Computed values

Calculations on corundum-type Ti2O3 (R-3c) with r2SCANh yield a rigidity modulus μ of the isotropic aggregate of 93.7 GPa, an isotropic Young's modulus of 244 GPa, an isotropic Poisson's ratio of 0.300, an elastic stiffness coefficient c$_{11}$ of 338 GPa, an elastic stiffness coefficient c$_{12}$ of 131 GPa and an elastic stiffness coefficient c$_{13}$ of 149 GPa. Experimentally, Ti2O3 (R-3c) has a shear modulus of 94.5 GPa and a Poisson's ratio of 0.302 (α-Al2O3 type, 296 K, Hill average of single-crystal constants, ultrasonic pulse). With r2SCAN+D3, we obtain for NaCl-type SnTe a rigidity modulus μ of the isotropic aggregate of 31.9 GPa, an isotropic Young's modulus of 77.8 GPa, an isotropic Poisson's ratio of 0.219, an elastic stiffness coefficient c$_{11}$ of 136 GPa, an elastic stiffness coefficient c$_{12}$ of 1.2 GPa and an elastic stiffness coefficient c$_{13}$ of 1.2 GPa. Experiment gives it a shear modulus of 20.8 GPa (isotropic average of measured elastic constants), a Young's modulus of 51.2 GPa (ultrasonic pulse echo), a Poisson's ratio of 0.267 (isotropic average of measured elastic constants), a C11 of 109.3 GPa (cubic, 293 K) and a C12 of 2.1 GPa (cubic, 293 K). Calculations on C$_4$CdK$_2$N$_4$ (Fd$\bar{3}$m, #227) with HSE06 hybrid DFT yield a rigidity modulus μ of the isotropic aggregate of 3.59 GPa, an isotropic Young's modulus of 10.0 GPa, an isotropic Poisson's ratio of 0.393, an elastic stiffness coefficient c$_{11}$ of 21.4 GPa, an elastic stiffness coefficient c$_{12}$ of 12.6 GPa and an elastic stiffness coefficient c$_{13}$ of 12.6 GPa. Calculations on post-perovskite CaIrO$_3$ with r2SCAN+rVV10 yield a rigidity modulus μ of the isotropic aggregate of 84.7 GPa, an isotropic Young's modulus of 221 GPa, an isotropic Poisson's ratio of 0.302, an elastic stiffness coefficient c$_{11}$ of 425 GPa, an elastic stiffness coefficient c$_{12}$ of 107 GPa and an elastic stiffness coefficient c$_{13}$ of 82.8 GPa. With HSE06+D3, we obtain for 2H-S$_2$Sn a rigidity modulus μ of the isotropic aggregate of 28.0 GPa, an isotropic Young's modulus of 69.0 GPa, an isotropic Poisson's ratio of 0.233, an elastic stiffness coefficient c$_{11}$ of 145 GPa, an elastic stiffness coefficient c$_{12}$ of 38.1 GPa and an elastic stiffness coefficient c$_{13}$ of 15.8 GPa. Calculations on rock-salt PbS with vdW-DF-cx yield a rigidity modulus μ of the isotropic aggregate of 32.7 GPa, an isotropic Young's modulus of 83.1 GPa, an isotropic Poisson's ratio of 0.271, an elastic stiffness coefficient c$_{11}$ of 152 GPa, an elastic stiffness coefficient c$_{12}$ of 14.6 GPa and an elastic stiffness coefficient c$_{13}$ of 14.6 GPa. Experiment gives PbS (Fm-3m) a shear modulus of 33 GPa (cubic, polycrystal, 293 K), a Young's modulus of 84 GPa (cubic, 293 K, polycrystal average from single-crystal data), a Poisson's ratio of 0.28 (galena, isotropic mean value for mineral), a C11 of 126.1 GPa (rock salt, 300 K) and a C12 of 29.8 GPa (cubic). Calculations on rock-salt LaS with HSEsol yield a rigidity modulus μ of the isotropic aggregate of 43.8 GPa, an isotropic Young's modulus of 114 GPa, an isotropic Poisson's ratio of 0.298, an elastic stiffness coefficient c$_{11}$ of 225 GPa, an elastic stiffness coefficient c$_{12}$ of 27.9 GPa and an elastic stiffness coefficient c$_{13}$ of 27.9 GPa. Calculations on zinc-blende ClCu with r2SCAN meta-GGA yield a rigidity modulus μ of the isotropic aggregate of 9.27 GPa, an isotropic Young's modulus of 26.4 GPa, an isotropic Poisson's ratio of 0.423, an elastic stiffness coefficient c$_{11}$ of 64.0 GPa, an elastic stiffness coefficient c$_{12}$ of 53.3 GPa and an elastic stiffness coefficient c$_{13}$ of 53.3 GPa. In the lab, it shows a shear modulus of 8.78 GPa (zincblende, Hill average from single-crystal stiffnesses, ultrasonic pulse), a Young's modulus of 24.8 GPa, a Poisson's ratio of 0.396 (zincblende, Hill average from single-crystal stiffnesses, ultrasonic pulse), a C11 of 45.4 GPa (sphalerite) and a C12 of 36.3 GPa (sphalerite).